Computed values

| formula | space group | method | remark | result | measured |
|---|---|---|---|---|---|
| HgGeSe | No. 31 | HSE06 | - | computed least direct gap 1.30 eV; computed band gap with spin-orbit coupling 0.45 eV; computed least direct gap with spin-orbit coupling 1.21 eV | - |
| lithium thallium sulfide LiTlS₂ | No. 122 | r2SCAN | - | computed least direct gap 1.59 eV; computed band gap with spin-orbit coupling 1.59 eV | - |
| Sn2VF8 | C2/m | r²SCAN+U+rVV10 | - | computed least direct gap 1.47 eV; computed band gap with spin-orbit coupling 1.46 eV | - |
| manganese indium chloride MnInCl₃ | No. 12 | r²SCAN+U+rVV10 | - | computed least direct gap 2.97 eV | - |
| Na₄Be₂SnSi₆O₁₈·2H₂O | No. 15 | HSE06 | - | computed least direct gap 6.15 eV; computed band gap with spin-orbit coupling 6.15 eV; computed least direct gap with spin-orbit coupling 6.15 eV | - |
| cesium potassium chromium bromide Cs₂KCrBr₆ | No. 225 | HSE06 | - | computed least direct gap 3.22 eV | - |
| bismuth copper chromium oxide BiCuCr₂O₈ | No. 119 | HSE06 | - | computed least direct gap 1.40 eV; computed band gap with spin-orbit coupling 1.25 eV; computed least direct gap with spin-orbit coupling 1.27 eV | - |
| strontium palladium iridium oxide Sr₄PdIr₂O₉ | No. 1 | HSE06 | - | computed least direct gap 1.63 eV; computed band gap with spin-orbit coupling 1.66 eV; computed least direct gap with spin-orbit coupling 1.66 eV | - |
| rubidium neodymium yttrium sulfide Rb₂NdYS₄ | No. 10 | r²SCAN+rVV10 | 4f levels left out | computed least direct gap 2.56 eV | - |
| PbFeGe₃O₇(OH)₂·H₂O | No. 11 | HSE06 | - | computed least direct gap 3.17 eV; computed band gap with spin-orbit coupling 2.96 eV | - |
| Co(O₂)F₄ | No. 2 | HSE06 | - | computed least direct gap 0.16 eV | - |
| Sc₂TeO₆ (scandium tellurate) | No. 150 | HSE06 | - | computed least direct gap 5.07 eV; computed band gap with spin-orbit coupling 4.97 eV; computed least direct gap with spin-orbit coupling 5.07 eV | - |
| indium niobium fluoride InNbF₆ | No. 148 | GW (G0W0@r²SCAN) | - | computed least direct gap 6.11 eV; quasiparticle weight at valence top 0.81; quasiparticle weight at conduction bottom 0.78; computed band gap with spin-orbit coupling 6.08 eV; computed least direct gap with spin-orbit coupling 6.08 eV | - |
| silver palladium rhodium oxide AgPdRhO₄ | No. 74 | HSE06 | - | computed least direct gap 1.26 eV; computed band gap with spin-orbit coupling 1.20 eV | - |
| Cs₂PbIBrCl₂ | No. 107 | HSE06 | - | computed least direct gap 3.18 eV; computed band gap with spin-orbit coupling 2.28 eV; computed least direct gap with spin-orbit coupling 2.28 eV | - |
| potassium cadmium gold sulfide K₂CdAu₄S₄ | No. 72 | r2SCAN | - | computed least direct gap 2.47 eV; computed band gap with spin-orbit coupling 2.15 eV | K2CdAu4S4 (orthorhombic): band gap = 2.79 eV |
| C₉H₁₆N₃O₂P | No. 4 | HSE06 | - | computed least direct gap 5.30 eV; computed band gap with spin-orbit coupling 5.19 eV | - |
| PbCuP₂O₇ | No. 14 | r²SCAN+U | - | computed least direct gap 2.38 eV; computed band gap with spin-orbit coupling 2.35 eV | - |
| OsSb2 | Pnnm | HSE06 | - | computed least direct gap 1.44 eV; computed band gap with spin-orbit coupling 0.92 eV; computed least direct gap with spin-orbit coupling 1.38 eV | optical gap = 0.21 eV (at 298 K, by diffuse reflectance) |
| BaAlRuO6 | P312 | HSE06 | - | computed least direct gap 1.79 eV | - |
| Rb2InNpBr6 | P21/c | HSE06 | - | computed least direct gap 3.42 eV | - |
| CH₇N₅O₃ | No. 2 | HSE06 | - | computed least direct gap 5.32 eV; computed band gap with spin-orbit coupling 5.20 eV | - |
| lithium lanthanum neptunium telluride Li₂LaNpTe₄ | No. 10 | HSE06 | - | computed least direct gap 1.49 eV | - |
| TlBr2Cl | Pnna | HSE06 | - | computed least direct gap 2.27 eV; computed band gap with spin-orbit coupling 2.14 eV; computed least direct gap with spin-orbit coupling 2.21 eV | - |